Benchmark for NpFe4Al8 (I4/mmm)

Band gap. In the lab it is 0 eV (a metal, no gap). Calculations give 0.00 eV with DFT-r2SCAN.